Simulation summary

GeS in R3m, #160, -0.75% biaxial strain in the (0001) plane by GW (G₀W₀@PBE) (remark: doubtful: the step to a band edge, which was taken from another method's bands, may not hold here) -> theoretical direct band gap 0.295 eV [lab value: unstrained GeS (Pnma): smallest direct gap 1.7 eV (single crystal, 20 K, photoreflectance)]
Ba2ZrPbO6 in P4/mmm by DFT (PBE) -> bulk elastic modulus 124 GPa
Al3PAs2 in Cm by DFT (r2SCAN) (remark: doubtful) -> electron band mass 0.32 m0
LuScSi2O7 in C2, -1.5% uniaxial strain along [100] by SevenNet-l3i5 (machine-learned potential) -> strain-induced change in total energy 1.917 meV atom⁻¹, uniaxial tensile stress (negative in compression) -3.297 GPa
WAl₂ in Fm3̄m, #225 by DFT (r2SCAN) -> average volume per atom 19 Å^3/atom
Ga₂AlAs₃ in P3m1, #156, +1.5% biaxial strain in the (0001) plane by PET-OMAD-S+D3(BJ) (machine-learned potential) -> lowest optical phonon frequency at Γ (imaginary shown as negative) 51.77 cm^-1
m-HfO₂, -0.75% biaxial strain in the (001) plane by PW91 -> theoretical electronic band gap 4.0 eV [lab value: unstrained HfO2 (monoclinic, P21/c): band gap 5.7 eV]
antiperovskite Li₃OCl, +2.25% biaxial strain in the (111) plane by DFT (PBEsol) -> εs 17
Na₂BaNI in P4/mmm, #123 by PET-OMat-S (machine-learned potential) -> stiffness matrix element C44 19.11 GPa
YScGa2O6 in P21/c, -2% biaxial strain in the (001) plane by DFT (PBEsol) -> harmonic average of the effective mass of holes over crystal directions 1.179 m0, strain-induced change in total energy 8.378 meV atom⁻¹, average in-plane stress (σxx + σyy)/2 (tensile > 0) -5.476 GPa
KMn₁₁O₁₇ in R3m, #160 by DFT (r2SCAN) -> largest local magnetic moment (spin contribution) 4.430 μ_B
rock-salt LiBr in Fm-3m by PBE+D4 -> average volume per atom 20 Å^3/atom [lab value: volume 20.81 Å³/atom (diffraction)]
Mo₄SSe₇ in Pm, #6, +2.4% uniaxial strain along [100] by PBE+D3(BJ) -> first-shell Se bond distance (max.) 2.553 Å, avg. transverse strain εT -0.434 %
WC-type MoP, -0.8% uniaxial strain along [0001] by DFT (PBEsol) -> mean density of states in a window of roughly ±0.2 eV centred on EF 0.392 states/eV per atom, mean Fermi velocity ⟨vF⟩ 6.215 10⁵ m/s, strain-induced change in total energy 1.228 meV atom⁻¹, uniaxial tensile stress (negative in compression) -3.344 GPa
GeSi₃ in R3m, #160 by DFT (PBEsol) -> theoretical electronic band gap 0.4 eV
InAl2Sb3 in P3m1 by DFT (r2SCAN) -> density ρ 4.716 g/cm^3, average distance from each atom to its closest neighbor 2.703 Å, lattice constant a 4.443 Å, cell length c 22.00 Å, average distance from the Al site to its 4 nearest neighbors 2.701 Å